wurtzite copper(I) chloride was studied in HSE06, where its theoretical band gap equals 2.5 eV. Measurements on CuCl (sphalerite, F-43m) find a band gap of 3.4 eV (4.2 K, direct).
Sc2YInN4 (Pmm2) was studied in HSE06, where its theoretical smallest direct gap equals 1.802 eV.
stannite-type Cu2CoSiS4 (biaxially strained by -0.8% in the (001) plane) was studied in r2SCAN, where its largest spin moment on one atom equals 2.336 μB, its energy relative to the unstrained cell equals 0.908 meV/atom and its mean in-plane stress, positive in tension equals -0.937 GPa.
Within PBEsol, a free-standing 2D crystal of antimony telluride is found to have a mean distance to the nearest neighbour of 3.013 Å, a height between the outermost atoms of 7.342 Å, a lattice constant a of 4.240 Å and a mean distance from the Sb site to its 6 nearest neighbours of 3.061 Å.
trigonal Sn2Ga2Te5 (P-3m1, No. 164) was studied in rVV10, where its theoretical band gap equals 0.0 eV.
tetragonal CaZnTi2O6 (P4/mmm, No. 123) was studied in rigid-ion Morse (force field), where its shear modulus (Hill average) equals 100.3 GPa, its Young's modulus (Hill average) equals 251.9 GPa, its elastic constant C11 equals 283.7 GPa, its elastic constant C12 equals 116.4 GPa, its elastic constant C13 equals 114.4 GPa and its elastic constant C33 equals 285.2 GPa.
tetragonal Pt2CuAl (P4/mmm, No. 123) (ε_[110] = +3%, uniaxial) was studied in WC, where its density of states within about 0.2 eV of the Fermi level equals 0.171 states/eV per atom and its mean Fermi velocity equals 6.381 10⁵ m/s.
orthorhombic PtLiGe2 (Pnnm, No. 58) was studied in PBEsol, where its volume equals 16 Å³ per atom.
PtMoTe4 (P-6m2) (-2% biaxial strain in the (0001) plane) was studied in rev-vdW-DF2, where its theoretical band gap equals 0.0 eV.
Within PET-OMat-S (machine-learned potential), TiAl (P-6m2) (+3% biaxial strain in the (0001) plane, other dimensions held) is found to have an energy relative to the unstrained cell of 18.44 meV/atom and a mean in-plane stress, positive in tension of 5.302 GPa.
Within HSE06@PBE, rhombohedral Na2NbNO6 (R32, No. 155) is found to have a theoretical smallest direct gap of 4.001 eV.
Within r2SCAN, delafossite ScCuO2 (R-3m) (remark: doubtful) is found to have a hole mass (harmonic mean over directions) of 0.996 m_e.
Within GFN1-xTB (tight binding), orthorhombic WNb2ReS8 (Pmm2, No. 25) (biaxially strained by -1% in the (001) plane) (remark: doubtful: it relaxed to a cell whose proportions differ from the given one's by over 8%) is found to have a volume of 16 Å³ per atom.
tetragonal Nb2Cr2CN (P4mm, No. 99) was studied in PBEsol, where its formation energy equals -0.7 eV per atom.
Within PBEsol, Ga3AlSb4 (Cm) is found to have a lattice constant a of 14.37 Å, a lattice constant b of 4.335 Å, a lattice constant c of 7.501 Å, a density of 5.221 g/cm³, a mean distance to the nearest neighbour of 2.649 Å and a β of the conventional cell of 100.1 °.
hexagonal ordered AlSe0.5S0.5 (P-6m2, No. 187) (2 GPa) was studied in LDA, where its volume equals 21 Å³ per atom.
tetragonal TaNi2 (I4/mmm, No. 139) (+2.25% equibiaxial strain in (100), other strain components zero) was studied in PBE+SOC, where its density of states within about 0.2 eV of the Fermi level equals 0.496 states/eV per atom and its mean Fermi velocity equals 3.740 10⁵ m/s.
Within HSE06, sarcopside-type Ni3P2O8 (P21/c) (at 3 GPa) is found to have a theoretical band gap of 4.9 eV. Experimentally, Ni3P2O8 (P21/c) at ambient pressure has a band gap of 4.74 eV (powder, diffuse reflectance).
cubic ordered Al0.25In0.75N (P-43m, No. 215) was studied in GW (G₀W₀@PBE), where its theoretical band gap equals 0.9 eV.
KBaTiNbO6 (F-43m) was studied in WC (remark: doubtful), where its hole mass (harmonic mean over directions) equals 1.332 m_e.
Within r²SCAN+rVV10, monoclinic CdNiCl4 (C2/m, No. 12) (ε_[010] = +1.2%, uniaxial) is found to have a theoretical band gap of 2.5 eV.
CSi3 (P3m1) (+0.5% uniaxial strain along [0001]) was studied in TPSS, where its density of states within about 0.2 eV of the Fermi level equals 0.225 states/eV per atom, its mean Fermi velocity equals 5.248 10⁵ m/s, its energy relative to the unstrained cell equals 0.324 meV/atom and its uniaxial stress, positive in tension equals 1.382 GPa.
Within rSCAN, hexagonal Hf2W3N5 (P-6m2, No. 187) is found to have a density of states within about 0.2 eV of the Fermi level of 0.402 states/eV per atom.
ScAlN2 (P3m1) (+3% biaxial strain in the (0001) plane) was studied in GW (G₀W₀@LDA), where its theoretical smallest direct gap equals 3.627 eV.